formula; space group; experiment; method; volume [Å³ per atom]
ZrCaLi2F8; I-4m2; -; DFT-HSE06; 12.7
alumotantite (aluminium tantalate); -; volume = 10.06 Å³/atom (diffraction); DFT-r2SCAN; 10.0
Lu2Se2S; R-3m; -; rev-vdW-DF2; 25.4
Ba2PbTiO6; Pm; -; DFT-r2SCAN; 14.4